Computed values

Nb10CoRh [C2/m]
functional: vdW-DF3-opt2
remark: doubtful: it includes the strain energy of another functional's geometry
mixing energy relative to Nb5Rh and Nb5Co in the Cmmm structure: 3.350 meV per atom

ZrSiO4 [I-4m2]
functional: GGA-PBEsol
V/N: 11.4 A^3/atom
experiment: ZrSiO4 (I41/amd): volume 10.93 Å³/atom (diffraction)